Within DFT-PBE, Sr2TaTiO6 (Fm-3m) is found to have a total DOS at the Fermi energy of 0.212 states/eV per atom. Within SevenNet-0 (machine-learned potential), rhombohedral AuGaSeTe (R3m, no. 160) is found to have a bulk modulus B of 44 GPa. Within MS2, cubic NbMoCo4 (F-43m, no. 216) (ε_biax = -3.6% in the (001) plane) is found to have a density of states N(E) averaged over approximately EF ± 0.2 eV of 1.442 states/eV per atom. MgCu2O3 (Imm2) was studied in DFT-PBE (remark: doubtful), where its DOS spin polarization near EF equals -42.04 %. orthorhombic Na3Gd3ZnSb4 (Cmc2_1, no. 36) was studied in PBE+U, where its unit-cell edge length a equals 10.15 Å, its lattice parameter b equals 17.56 Å and its cell parameter along the c axis equals 7.056 Å. Within r2SCAN+D3(BJ), monoclinic BaNaAgSnSe4 (C2, no. 5) is found to have a static relative permittivity of 11.6. Within DFT-PBEsol, cubic NbCo (Pm-3m, no. 221) is found to have a mean Fermi speed of 3.036 10⁵ m/s, a DOS spin polarization near EF of 8.95 % and a maximum local spin moment of 1.437 μB. orthorhombic CdZr2NiIn (Cmmm, no. 65) was studied in PET-OMat-S (machine-learned potential), where its volume equals 20.0 Å³ per atom. tetragonal LaScGa2O6 (P4/mmm, no. 123) (fixed LaYGa2O6 cell) was studied in DFT-PBE, where its theoretical Eg (direct) equals 2.294 eV. CuInAg (I4mm) was studied in rev-vdW-DF2 (remark: doubtful), where its mean Fermi speed equals 11.85 10⁵ m/s. HfV (P-6m2) was studied in DFT-PBEsol, where its unit-cell edge length a equals 3.032 Å, its cell parameter along the c axis equals 4.488 Å, its D_calc equals 10.66 g/cc, its ⟨dNN⟩ equals 2.846 Å, its shortest V–X distance (X in the first shell) equals 2.846 Å and its longest V–neighbour distance in the first coordination sphere equals 3.032 Å. PrAu2Cd (Fm-3m) (+2.25% biaxial strain in the (001) plane, other dimensions held) was studied in DFT-PBEsol (remark: not the ground state), where its net magnetization equals 0.59 μB per atom. Within DFT-PBEsol, Hf2Mo3N5 (I4/mmm) is found to have a heat of formation of -1.00 eV/atom. tetragonal PZT 50/50 (P4mm, no. 99) (ε_biax = +0.8% in the (001) plane) was studied in PET-OMAD-S+D3(BJ) (machine-learned potential), where its volume equals 13.1 Å³ per atom. Within DFT-PBE, monoclinic nickel(II) tungstate (ε_[100] = +2.4%, uniaxial) is found to have a volume of 11.0 Å³ per atom. Experimentally, unstrained NiWO4 (P2/c) has a volume of 10.65 Å³/atom (diffraction). Cu2BiGaO4 (P-3m1) was studied in DFT (LDA), where its electron effective mass m* equals 0.50 m₀. Ba3ZrTi2O9 (Pmm2) (at 3 GPa) was studied in rigid-ion Morse (force field) (remark: doubtful), where its volume equals 13.3 Å³ per atom. tetragonal MgCdGa (I-4m2, no. 119) (fixed MgCdSi cell) was studied in DFT-PBE, where its density of states N(E) averaged over approximately EF ± 0.2 eV equals 0.419 states/eV per atom and its mean Fermi speed equals 11.20 10⁵ m/s. Within PBE+rVV10L, monoclinic Cu2PbO2 (C2/c, no. 15) is found to have a theoretical Eg (direct) of 0.838 eV. As measured, it has a band gap of 1.7 eV (powder, optical measurement). Within PBE+D3(BJ), cubic antimony (Pm-3m, no. 221) (at 1 GPa) is found to have a mean Fermi speed of 16.28 10⁵ m/s, an isotropic shear modulus μ (Hill approximation) of 26.57 GPa, an E_Hill of 70.63 GPa, a stiffness matrix element C11 of 171.6 GPa, a stiffness matrix element C12 of 17.48 GPa and a stiffness matrix element C44 of 10.49 GPa. In the lab, Sb (R-3m) at ambient pressure shows a shear modulus of 19.719 GPa (wire) and a Young's modulus of 77.9 GPa (as-cast). tetragonal Sr2TiMnO6 (P4/mmm, no. 123) (+3% shear deformation between [110] and [001]) was studied in DFT (LDA) (remark: not the ground state), where its maximum local spin moment equals 2.499 μB, its strain energy Es equals 3.795 meV atom⁻¹ and its shearing stress equals 3.682 GPa. Within DFT-PBEsol, tetragonal YRu2Si2 (I4/mmm, no. 139) (at 4 GPa) is found to have a theoretical energy gap of 0.00 eV. monoclinic TaW3Ag (Cm, no. 8) (at 5 GPa) was studied in EAM (force field), where its volume equals 16.6 Å³ per atom. orthorhombic Hf2CSi (Pmmn, no. 59) (at 3 GPa) was studied in LDA (VWN), where its density of states N(E) averaged over approximately EF ± 0.2 eV equals 0.256 states/eV per atom. Within DFT-PBE, tetragonal ReMoO6 (P4/nmm, no. 129) is found to have a bulk modulus B of 169 GPa. tetragonal Ti2Ta2NbNi5 (P4/mmm, no. 123) was studied in SevenNet-0 (machine-learned potential), where its minimum optical phonon frequency ω_min at the Γ point (imaginary modes negative) equals 40.57 cm^-1. orthorhombic AuSn8Sb (C222, no. 21) (ε_biax = -0.75% in the (001) plane) was studied in DFT-PBEsol, where its density of states N(E) averaged over approximately EF ± 0.2 eV equals 0.487 states/eV per atom, its strain energy Es equals 0.645 meV atom⁻¹ and its average in-plane stress (tensile positive) equals -0.505 GPa. monoclinic HfSn3O8 (P2, no. 3) was studied in SCAN (remark: doubtful: it includes the strain energy of another functional's geometry), where its heat of formation equals -2.40 eV/atom. Within DFT-PBEsol, monoclinic Ga4Al2PAs5 (Cm, no. 8) (under biaxial strain of +3% in the (100) plane, other dimensions fixed) is found to have an electron effective mass m* of 0.04 m₀. Within DFT-PBE, rhombohedral ZrTaGe2 (R-3m, no. 166) is found to have a minimum optical phonon frequency ω_min at the Γ point (imaginary modes negative) of 119.7 cm^-1. Within DFT-PBEsol, La2ScYO6 (P4/mmm) is found to have a theoretical energy gap of 1.75 eV. double perovskite Ba2CoWO6 was studied in MACE-MPA-0 (machine-learned potential), where its polycrystalline longitudinal sound velocity equals 4.719 km s⁻¹, its transverse elastic wave velocity in the polycrystal equals 2.146 km s⁻¹ and its Debye temperature from elastic constants equals 298.1 K.